Calculated properties

rhombohedral ordered SnSi₁.₅Ge₀.₅C₂ (R3m, rhombohedral)
functional: MS-PBEl
formation energy: 0.50 eV per atom

tetragonal FeGe₂ (I4/mcm, tetragonal), -1.6% uniaxial strain along [001]
functional: DFT (r2SCAN)
average lateral strain: 0.226 %

stannite CdCu₂GeSe₄, -3.6% biaxial strain in the (001) plane
functional: DFT-PBEsol
remark: without LO-TO splitting
highest-frequency Γ mode without LO–TO splitting: 270 cm-1
experiment: unstrained CdCu2GeSe4 (Pmn21): highest zone-centre phonon = 277 cm⁻¹ (powder, 295 K, micro-Raman)

cubic NO₂ (Im3̄, cubic)
functional: DFT (LDA)
calculated bandgap energy: 2.61 eV

RbPtF6 (R-3m)
functional: HSE12
remark: doubtful: the cell's symmetry or starting geometry may have kept it from a lower structure
DOS within ~0.2 eV of EF: 0.745 states/eV per atom

orthorhombic Ga₃In₂BAs₆ (Pmm2, orthorhombic)
functional: r2SCAN+SOC
calculated bandgap energy: 0.26 eV

Hf3TiRh2 (P4mm)
functional: DFT-PBEsol
volume per atom: 17.4 Å³/atom

trigonal ZnLiKO₂ (P3m1, trigonal)
functional: B1WC
calculated bandgap energy: 3.21 eV

monoclinic Ga₄PN₂Sb (Pm, monoclinic)
functional: HISS
lowest zone-center optical phonon frequency (negative if imaginary): 74.22 cm-1

AgScGeS4 (I-4)
functional: DD-r2SCANH
calculated minimum direct band gap: 3.351 eV

monoclinic Sc₃Se₂P₂ (C2/m, monoclinic)
functional: DFT-PBEsol
lowest zone-center optical phonon frequency (negative if imaginary): 98.58 cm-1

PbCd3Te4 (Cm)
functional: hybrid DFT (HSE06)
remark: without LO-TO splitting
highest-frequency Γ mode without LO–TO splitting: 154 cm-1

cubic BiCu₃S₄ (P4̄3m, cubic)
functional: LDA (VWN)
DOS within ~0.2 eV of EF: 0.604 states/eV per atom

tetragonal GaAgS₂, -3% biaxial strain in the (001) plane
functional: DFT (r2SCAN)
strain energy: 8.007 meV/atom
mean in-plane normal stress in the tension-positive convention: -2.033 GPa

trigonal MgBa₂F₆ (P3̄m1, trigonal)
functional: DFT (r2SCAN)
harmonic mean of the directional hole effective masses: 1.756 mₑ

monoclinic Al₆ZnSr₂ (C2/m, monoclinic), on the lattice of Ca2ZnAl6
functional: HISS
calculated bandgap energy: 0.00 eV

orthorhombic ZrHgCu₂Se₂Te₂ (Fmm2, orthorhombic), +2% biaxial strain in the (100) plane, other dimensions held
functional: Hartree-Fock
strain energy: 4.797 meV/atom
mean in-plane normal stress in the tension-positive convention: 1.112 GPa

tetragonal Sc₂CuAuTe₄ (I4̄2m, tetragonal), on the lattice of AuCuIn2Te4
functional: HISS
calculated minimum direct band gap: 1.891 eV

tetragonal ordered Hf₀.₅Zr₀.₅O₂ (I4̄m2, tetragonal), -0.75% biaxial strain in the (001) plane
functional: DFT-PBEsol
volume per atom: 13.9 Å³/atom

CrB-type NbB (Cmcm, orthorhombic), +3% biaxial strain in the (010) plane
functional: DFT (r2SCAN)
d_max from Nb to its first coordination shell: 2.549 Å
strain along the (010) plane normal: -1.231 %

tetragonal MoZr₅Si₄ (P4/m, tetragonal)
functional: DFT (LDA)
DOS within ~0.2 eV of EF: 0.460 states/eV per atom

BaMgGa3 (I-4m2)
functional: DFT (r2SCAN)
density ρ: 5.204 g/cc
mean distance to the closest neighbouring atom: 2.845 Å
cell parameter a: 4.539 Å
unit-cell edge length c: 11.48 Å
average distance from the Ga site to the atoms in its nearest-neighbour shell: 2.735 Å

monoclinic SnH₄ (C2/c, monoclinic)
functional: PET-OMat-S+D3(BJ) (machine-learned potential)
volume per atom: 14.3 Å³/atom

tetragonal CuBa₂ (I4/mmm, tetragonal), on the lattice of Ba2Ag
functional: hybrid DFT (HSE06)
DOS within ~0.2 eV of EF: 0.940 states/eV per atom
Fermi-surface average of vF: 4.141 10⁵ m/s

tetragonal CuCa₂O₂F₂ (I4/mmm, tetragonal)
functional: r2SCAN+rVV10
formation energy: -2.88 eV per atom

tetragonal InRu₂Y₃ (P4/mmm, tetragonal)
functional: SevenNet-l3i5 (machine-learned potential)
formation energy: -0.43 eV per atom

cubic MgBa₂H₆ (Fm3̄m, cubic)
functional: DFT-PBEsol
remark: without LO-TO splitting
highest-frequency Γ mode without LO–TO splitting: 1206 cm-1

Hf2ZrS4Te2 (P3m1), at 1 GPa
functional: r2SCAN+D3(BJ)
cell parameter a: 3.719 Å
unit-cell edge length c: 18.28 Å
density ρ: 6.308 g/cc
mean distance to the closest neighbouring atom: 2.616 Å
minimum first-shell distance around S: 2.518 Å
d_max from S to its first coordination shell: 2.561 Å

α-CF₄, at 1 GPa
functional: rVV10
lowest zone-center optical phonon frequency (negative if imaginary): 51.64 cm-1

monoclinic TaNO (C2/m, monoclinic), -1.2% biaxial strain in the (100) plane
functional: DFT (r2SCAN)
d_max from N to its first coordination shell: 2.210 Å
strain along the (100) plane normal: 1.295 %

black orthorhombic PbCsI₃, -0.5% biaxial strain in the (001) plane
functional: DFT (r2SCAN)
volume per atom: 46.3 Å³/atom
experiment: unstrained PbCsI3 (Pnma): volume = 44.39 Å³/atom (293 K, diffraction)

zincblende CdS (F4̄3m, cubic), +2% biaxial strain in the (111) plane
functional: PET-MAD-S 1.6 (machine-learned potential)
strain energy: 6.005 meV/atom
mean in-plane normal stress in the tension-positive convention: 1.855 GPa